Calculated properties

Calculations on Ga7 In1 Se6 Te2 in P3m1 with HSE06+D3(BJ) yield a computed band gap of 0.8 eV.

Calculations on C12H12S4 in P21/c with r2SCAN+D3(BJ) (remark: doubtful: two programs disagree under rVV10) yield a mean electron effective mass of 2.91 m_e.

Calculations on Hf1 Se3 Te1 V1 in Pm with r2SCAN+D3(BJ) yield a volume of 24 Å³/atom.

Calculations on C1 Ge1 in P3m1 with hybrid DFT (HSE06) yield a computed band gap of 2.7 eV.

Measurements on BiOF (P4/nmm) find a volume of 14.66 Å³/atom (diffraction). Calculations on BiOF in P3m1 with r2SCAN+D3(BJ) yield a volume of 16 Å³/atom.

With PET-OMat-S (machine-learned potential), we obtain for Co9 Cu1 Ti1 W1 in R3m (-0.75% strain applied along the [1-100] axis) an energy relative to the unstrained cell of 0.477 meV/atom and a uniaxial stress, positive in tension of -1.783 GPa.

With PET-MAD-S 1.6 (machine-learned potential), we obtain for Al5 As4 In1 P2 in Cm (remark: without LO-TO splitting) a highest zone-center phonon frequency of 409 cm-1.

With DFT (r2SCAN), we obtain for CaPtO3 in P63mc a hole mass (harmonic mean over directions) of 1.840 m_e.

Calculations on Au5 Ba1 in P6/mmm with DFT-LDA (remark: doubtful: it includes the strain energy of another functional's geometry) yield a formation energy of -0.4 eV/atom.

With r2SCAN+SOC, we obtain for Co1 In2 in Cmc2<sub>1</sub> (pressure: 7.5 GPa) a computed band gap of 0.0 eV.

With DFT (PBEsol), we obtain for Al1 Ga4 In1 N6 in R3 a computed smallest direct gap of 1.731 eV.

Calculations on Mo1 Rh5 Ru1 Ta1 in Pmm2 with r2SCAN-L yield a computed band gap of 0.0 eV.

Calculations on Pt2 Si2 Sn1 in P6<sub>3</sub>/mmc with DFT (r2SCAN) yield a density of states within about 0.2 eV of the Fermi level of 0.271 states/eV per atom.

Calculations on In1 Lu4 Pd5 in P4/mmm (fixed Sc<sub>4</sub>Pd<sub>5</sub>In cell) with SevenNet-l3i5 (machine-learned potential) yield an elastic constant C44 of 31.51 GPa, a Poisson's ratio (Hill average) of 0.423, a longitudinal speed of sound in a polycrystal of 3.906 km/s, a transverse speed of sound in a polycrystal of 1.430 km/s and an elastic Debye temperature of 183.4 K.

With PET-OMat-S (machine-learned potential), we obtain for As1 Ni5 Pb1 in P4/mmm an elastic constant C44 of 54.74 GPa, a Poisson's ratio (Hill average) of 0.353, a longitudinal speed of sound in a polycrystal of 4.576 km/s, a transverse speed of sound in a polycrystal of 2.183 km/s and an elastic Debye temperature of 306.3 K.

Calculations on Al1 W5 in C2/m with PET-OMat-S (machine-learned potential) yield a shear modulus (Hill average) of 101.8 GPa, a Young's modulus (Hill average) of 269.1 GPa, a Poisson's ratio (Hill average) of 0.322, a longitudinal speed of sound in a polycrystal of 4.860 km/s, a transverse speed of sound in a polycrystal of 2.492 km/s and an elastic Debye temperature of 330.0 K.